Q: What does r2SCAN+rVV10 give for WTe3SeBr (P-1)?
A: The average volume per atom is 29.4 Å³ per atom.

Task: estimate the r2SCAN+rVV10 result for trigonal NiPtTe₂ (No. 156).
Answer: average volume per atom 22.4 Å³ per atom

Task: estimate the r²SCAN result for NbMn2 (Fd-3m).
Answer: average volume per atom 14.7 Å³ per atom

Q: What does r²SCAN give for antiperovskite Sc3InB (Pm-3m)?
A: The average volume per atom is 20.5 Å³ per atom.
Measurements on Sc3InB (Pm-3m) find a volume of 18.96 Å³/atom (diffraction).

Q: What does r²SCAN give for rhombohedral ScIrF₆ (No. 148)?
A: The average volume per atom is 13.5 Å³ per atom.

Q: What does r²SCAN give for hexagonal InVSe₂ (No. 187)?
A: The average volume per atom is 22.6 Å³ per atom.

Q: What does r²SCAN give for monoclinic RhIrGe₂ (No. 11)?
A: The average volume per atom is 15.4 Å³ per atom.

Task: estimate the r2SCAN+rVV10 result for monoclinic RbFeSeS (No. 12).
Answer: average volume per atom 27.4 Å³ per atom

Q: What does r2SCAN+rVV10 give for monoclinic Rb₂Hg₂ThI₆ (No. 12)?
A: The average volume per atom is 46.2 Å³ per atom.

Q: What does r²SCAN give for triclinic MnGeO (No. 1)?
A: The average volume per atom is 14.9 Å³ per atom.

Q: What does r²SCAN give for LaNpF6 (Imm2)?
A: The average volume per atom is 13.5 Å³ per atom.

Q: What does r²SCAN give for Ti2NiPd (Pm)?
A: The average volume per atom is 14.5 Å³ per atom.

Q: What does r²SCAN give for monoclinic MnPt₈Al₂ (No. 12)?
A: The average volume per atom is 14.9 Å³ per atom.

Q: What does r²SCAN give for Ba3Mg2Al7 (R-3m)?
A: The average volume per atom is 24.9 Å³ per atom.

Task: estimate the r2SCAN+U result for monoclinic Cu₃RhF₉ (No. 9).
Answer: average volume per atom 12.6 Å³ per atom

Q: What does r2SCAN+rVV10 give for orthorhombic Cs₂CdZrS₄ (No. 70)?
A: The average volume per atom is 33.6 Å³ per atom.

Task: estimate the r²SCAN result for tetragonal AgCu₂TiS₄ (No. 121).
Answer: average volume per atom 19.7 Å³ per atom

Task: estimate the r2SCAN+U result for monoclinic Ag₃NpCl₇ (No. 8).
Answer: average volume per atom 28.8 Å³ per atom

Q: What does r2SCAN+U give for triclinic Cr(SO₄)₂ (No. 1)?
A: The average volume per atom is 12.8 Å³ per atom.

Task: estimate the r²SCAN result for Hf3Rh2Sn3 (P-62m).
Answer: average volume per atom 19.8 Å³ per atom

Q: What does r²SCAN give for tetragonal Nb₄NiBi₂ (No. 140)?
A: The average volume per atom is 19.9 Å³ per atom.

Q: What does r2SCAN+U give for MgTiW(PO4)3 (Cc)?
A: The average volume per atom is 12.6 Å³ per atom.

Q: What does r²SCAN give for tetragonal AgZnGa₂ (No. 123)?
A: The average volume per atom is 16.6 Å³ per atom.

Task: estimate the r2SCAN+U result for monoclinic CaAgNiF₆ (No. 15).
Answer: average volume per atom 13.6 Å³ per atom